When InGa2N3 (space group I-4m2) (+2% uniaxial strain along [001], other dimensions held) is calculated with DFT-PBEsol, the frequency of the lowest Γ-point optical mode (negative values denote imaginary frequencies) is 120.7 cm⁻¹.
When orthorhombic titania (space group #62) (-4.5% biaxial strain in the (001) plane) is calculated with DFT-PBEsol, the atomic volume is 16 Å³/atom. Experimentally, unstrained TiO2 (P42/mnm) has a volume of 10.41 Å³/atom (diffraction).
When cubic Y₃TlZnP₄ (space group #215) (at 2 GPa) is calculated with DFT-PBE, the atomic volume is 29 Å³/atom.
When NbPdSi2 (space group Pmma) is calculated with DFT-PBE, the D(E) averaged from about 0.2 eV below to about 0.2 eV above E_F is 0.431 states/eV per atom.
We ran DFT-PBE on Ruddlesden–Popper Li₂SrNb₂O₇ (space group #63) (+0.75% biaxial strain in the (001) plane) and found that its atomic volume is 12 Å³/atom. In experiments on unstrained Li2SrNb2O7 (Cmcm), the volume is 11.74 Å³/atom (diffraction).
When RbMg4ScAs4 (space group P2/m) is calculated with MACE-MPA-0 (machine-learned potential), the atomic volume is 24 Å³/atom.
When monoclinic CsInSe₃ (space group #14) is calculated with DFT-PBEsol, the hole conductivity effective mass (directional harmonic mean) is 1.236 m_0.
We ran EAM (force field) on hexagonal Mg₂PtPb (space group #194) (at 0.5 GPa) and found that its atomic volume is 23 Å³/atom.
When orthorhombic Hg₂Zn₂TeSe₃ (space group #42) (on the lattice of Cd2Zn2TeSe3) is calculated with DFT-PBE, the frequency of the lowest Γ-point optical mode (negative values denote imaginary frequencies) is 26.89 cm⁻¹.
We ran DFT (LDA) on antiperovskite ZnCNi₃ and found that its E_f is -0.1 eV atom⁻¹.
When rock-salt tantalum monocarbide (+1.5% biaxial strain in the (110) plane) is calculated with DFT-PBEsol (remark: doubtful), the strain energy per atom is 9.611 meV atom⁻¹.
We ran r²SCAN+D3(BJ) on cubic lithium chloride (space group #225) (at 3 GPa) (remark: doubtful) and found that its density ρ is 2.359 g/cm^3, its mean nearest-neighbor separation is 2.462 Å and its average distance from the Li site to its first coordination shell is 2.462 Å. In experiments on LiCl (cubic, Fm-3m) at ambient pressure, the density is 2.07 g/cm³ (298 K).
When tetragonal HfW₂N₃ (space group #139) is calculated with DFT-PBE (remark: doubtful), the D(E) averaged from about 0.2 eV below to about 0.2 eV above E_F is 0.520 states/eV per atom.
We ran DFT (r2SCAN) on tetragonal SnWO₅ (space group #107) and found that its E_f is -1.8 eV atom⁻¹.
When trigonal LiHgVF₆ (space group #163) is calculated with PBE+U, the largest local spin magnetic moment μ_spin is 1.880 μB.
When gamma-CuI (space group F-43m) is calculated with DFT-PBE, the bulk modulus is 39 GPa. Experimentally, it has a bulk modulus of 35.5 GPa.
We ran DFT (LDA) on CoAl7 (space group Pmmm) (+0.5% biaxial strain in the (001) plane) and found that its D(E) averaged from about 0.2 eV below to about 0.2 eV above E_F is 0.341 states/eV per atom, its strain energy per atom is 0.423 meV atom⁻¹ and its average of the two in-plane principal stresses (tension taken as positive) is 1.010 GPa.
When cubic GaPt₇ (space group #225) is calculated with GFN1-xTB (tight binding), the atomic volume is 17 Å³/atom.
We ran PBE+D3(BJ) on trigonal Te (space group P3121) (at 3 GPa) and found that its frequency of the lowest Γ-point optical mode (negative values denote imaginary frequencies) is 81.95 cm⁻¹.
We ran GW (G0W0@PBE) on trigonal Mg₂ZnO₃ (space group #164) (-0.75% biaxial strain in the (0001) plane) and found that its calculated min. direct gap is 5.224 eV.
When orthorhombic Pt₂GaSb (space group #31) is calculated with vdW-DF-cx, the D(E) averaged from about 0.2 eV below to about 0.2 eV above E_F is 0.255 states/eV per atom.
When rhombohedral HfZrTi₂N₄ (space group #160) (+2% biaxial strain in the (0001) plane) is calculated with PET-OMAD-S (machine-learned potential), the strain energy per atom is 9.933 meV atom⁻¹ and the average of the two in-plane principal stresses (tension taken as positive) is 7.501 GPa.
When monoclinic K₄LiInF₈ (space group #12) is calculated with PET-MAD-S 1.6 (machine-learned potential), the bulk modulus is 34 GPa.
When tetragonal molybdenum monoarsenide (space group #109) is calculated with DFT (r2SCAN), the frequency of the lowest Γ-point optical mode (negative values denote imaginary frequencies) is 121.8 cm⁻¹.